DFT results

BiO(NO3) [Pcca, #54]
functional: G₀W₀@r²SCAN
calculated band gap by G0W0: 4.88 eV

Li2SrSiO4 [I-42m, #121]
functional: r²SCAN+U ΔSCF, scaled to measurement
estimated energy of Ce³⁺'s lowest 4f-5d absorption: 3.52 eV

BiCdO2Cl [P4mm, #99], (101) slab
functional: r²SCAN+rVV10
surface energy: 0.61 J/m²

In2Ti4V2N5 [P-3m1]
functional: r²SCAN
bulk modulus: 190 GPa

MgNb2O6 [C2/m, #12]
functional: GGA-PBEsol
magnetic moment: 0.00 μB per atom

Ti6Ta2C7 [Fm-3m], interstitial H
functional: r²SCAN
binding energy of one added H atom: 0.79 eV
volume that one added H atom takes up: 0.1 Å³
change of the cell's net moment with one H atom added: 0.00 μB

Cd3V2O8 [P4332]
functional: r²SCAN+U
magnetic moment: 0.00 μB per atom

Ti11Si6Te2 [Cmce, #64]
functional: r²SCAN
shear modulus: 86 GPa
Young's modulus: 211 GPa

Al3RuO6 [C2]
functional: r²SCAN
magnetic moment: 0.00 μB per atom

ZrWMoO8 [P21], (001) surface
functional: r²SCAN+rVV10
semilocal ionisation energy: 8.89 eV
semilocal electron affinity: 7.14 eV

HgSb2O6 [P-31m]
functional: r²SCAN
formation energy: -1.28 eV per atom

beta-MoB2
functional: r²SCAN
bulk modulus: 312 GPa
observed: bulk modulus = 314 GPa (powder, synchrotron XRD in diamond anvil cell to 24.1 GPa)

Rb3La2AuS4 [R-3m]
functional: r²SCANh
volume: 32.3 Å³ per atom

Zr9C6As4 [R-3m, #166]
functional: r²SCAN
calculated band gap: 0.00 eV

Mn5Sc3Ti4O16 [Pm, #6]
functional: r²SCAN
volume: 11.7 Å³ per atom

W3MoS8 [P-6m2], (0001) surface
functional: HSE06, as a correction to r²SCAN+rVV10
ionisation energy by HSE06: 5.31 eV
electron affinity by HSE06 at the most stable face: 4.07 eV